{"formula": "CaRuCoSi2", "sg": "I-4m2", "case": "(100) surface, 12.0 Å film", "xc": "WC", "density of states within about 0.2 eV of the Fermi level [states/eV per atom]": 0.618}
{"formula": "ScZn2SbO6", "sg": "R3", "case": "Sn substituting for Sb, 1 in 4", "xc": "HSE06", "calculated widest gap near the Fermi level [eV]": 4.322, "calculated gap between filled and empty levels [eV]": 0.000}
{"formula": "Cu1 Fe2 Pt3", "sg": "No. 123", "xc": "r2SCAN", "density of states within about 0.4 eV of the Fermi level [states/eV per atom]": 0.595, "spin polarisation near the Fermi level [%]": -43.00, "largest spin moment on one atom [μB]": 3.217}
{"formula": "N4 Nb1 Ti1 W2", "sg": "No. 38", "case": "neutral V(W) center (site 1 of 2), 24-atom cell", "xc": "r2SCAN", "density of states within about 0.4 eV of the Fermi level [states/eV per atom]": 0.233}
{"formula": "Ni5 Si3", "sg": "No. 193", "xc": "HSE06", "density of states within about 0.4 eV of the Fermi level [states/eV per atom]": 0.249}
{"formula": "Fe1 Ni8 Pt2", "sg": "No. 12", "case": "(100) slab, 6.2 Å film", "xc": "HSE06", "density of states within about 0.2 eV of the Fermi level [states/eV per atom]": 0.248, "spin polarisation near the Fermi level [%]": -12.39, "largest spin moment on one atom [μB]": 3.466}
{"formula": "B2 TiRu", "sg": "Pm-3m", "case": "Nb substituting for Ru, 12.5% Nb", "xc": "optPBE-vdW", "density of states within about 0.4 eV of the Fermi level [states/eV per atom]": 0.608}
{"formula": "Ga2 Mg6 Mn1", "case": "(10-10) thin film, about 14 Å thick (on the ordered crystal's own axes), with Al for the outermost Ga", "xc": "LDA", "net moment [μB per atom]": 0.38}
{"formula": "Cd2 Hg1 Se1 Te2", "sg": "No. 5", "case": "neutral V(Hg) center, 24-atom cell, from the pure elements", "xc": "PBEsol", "defect formation energy [eV]": 1.65}
{"formula": "Sc3AsTe", "sg": "P21/m", "xc": "r2SCAN+rVV10", "density of states within about 0.2 eV of the Fermi level [states/eV per atom]": 0.742}
{"formula": "Te2O3F2", "sg": "P-1", "case": "sheet, 2 layers", "xc": "LDA", "electron affinity [eV]": 4.00}
{"formula": "Fe2 La1 Si1", "sg": "No. 160", "case": "(11-20) slab, 5.9 Å film", "xc": "mBEEF", "remark": "doubtful: it includes the strain energy of another functional's geometry", "surface energy [J/m²]": 1.34}
{"formula": "Cd1 Ge1 K2 S2 Se2", "sg": "No. 5", "xc": "PBEsol+D3(BJ)", "remark": "doubtful: it includes the strain energy of another functional's geometry", "energy of formation [eV per atom]": -0.93}
{"formula": "Sr2SbBr", "sg": "I41/amd", "xc": "HSE06", "energy of formation [eV per atom]": -1.66}
{"formula": "β-MgMoO4", "sg": "C2/m", "case": "V substituting for Mo (site 2 of 2), 1 in 4", "xc": "DD-RSH-CAM", "remark": "doubtful", "calculated widest gap near the Fermi level [eV]": 4.914, "expt.": "undoped MgMoO4 (C2/m): band gap 4.97 eV (single crystal, optical absorption edge)"}
{"formula": "Al2 Ge1 O5", "sg": "No. 63", "case": "(001) slab, 14.2 Å film", "xc": "SCAN", "ionization potential [eV]": 8.38}
{"formula": "Pb7STe6", "sg": "P-1", "case": "neutral Pb vacancy (site 2 of 4), 28-atom cell, from the pure elements", "xc": "PBEsol", "defect formation energy [eV]": 2.04}
{"formula": "B2 Ir1 Ru1 Y1", "sg": "No. 119", "case": "Ag(Ru) center, 1 in 5", "xc": "SevenNet-l3i5 (machine-learned potential)", "substitution energy [eV]": 1.84}
{"formula": "ZrTiC2", "sg": "R-3m", "case": "(11-20) surface, 4.8 Å film", "xc": "r2SCAN+rVV10", "work function [eV]": 3.75}
{"formula": "hexagonal tungsten disilicide", "sg": "No. 180", "case": "vanadium atom occupying a Si lattice site, 1 in 18", "xc": "PBEsol", "substitution energy [eV]": 1.08}
{"formula": "Zr2TiN2", "sg": "C2/m", "case": "neutral Zr vacancy (4-fold site), 30-atom cell, from the pure elements", "xc": "PBEsol", "defect formation energy [eV]": 4.13}
{"formula": "ScGa3Al3N7", "sg": "Cm", "xc": "r2SCAN+D3(BJ)", "calculated widest gap near the Fermi level [eV]": 3.247, "calculated gap between filled and empty levels [eV]": 3.247}
{"formula": "Ag5 Ca2 Zn2", "sg": "No. 123", "case": "neutral V(Ag) center (next to 2 Zn), 36-atom cell", "xc": "PBEsol", "density of states within about 0.4 eV of the Fermi level [states/eV per atom]": 0.396}
{"formula": "ordered Mg0.5Hg0.5Se", "sg": "No. 33", "xc": "PBEsol", "volume [Å³ per atom]": 27.4}
{"formula": "Fe2 Nb1 Te3", "sg": "No. 11", "case": "2D form, 2 layers", "xc": "HSEsol", "remark": "doubtful: this k-mesh is coarse for a metal", "work function [eV]": 4.55}
{"formula": "Zr2N2Te", "sg": "P-3m1", "case": "Ta substituting for Zr, 1 in 12", "xc": "HSE06", "remark": "doubtful: it includes the strain energy of another functional's geometry", "substitution energy [eV]": 1.99}
{"formula": "Co3 Ge4 Hf1 Pd3", "sg": "No. 6", "xc": "AM05", "density of states within about 0.4 eV of the Fermi level [states/eV per atom]": 0.589}
{"formula": "Al1 Ge1 Ni4", "sg": "No. 26", "case": "In(Al) center, 1 in 4", "xc": "r2SCAN", "substitution energy [eV]": 1.65}
{"formula": "TiV8Mo3", "sg": "P3m1", "case": "Mn substituting for V (site 1 of 4), 1 in 24", "xc": "PBEsol", "density of states within about 0.4 eV of the Fermi level [states/eV per atom]": 0.810}
{"formula": "Ca4HfNb3N8", "sg": "R-3m", "xc": "HISS", "density of states within about 0.4 eV of the Fermi level [states/eV per atom]": 0.222}
{"formula": "Ag2 In1 Sr5", "sg": "No. 69", "case": "neutral V(In) center, 32-atom cell", "xc": "r2SCAN", "density of states within about 0.4 eV of the Fermi level [states/eV per atom]": 0.751}
{"formula": "Ta3B4", "sg": "Immm", "xc": "SCAN+rVV10", "density of states within about 0.4 eV of the Fermi level [states/eV per atom]": 0.264}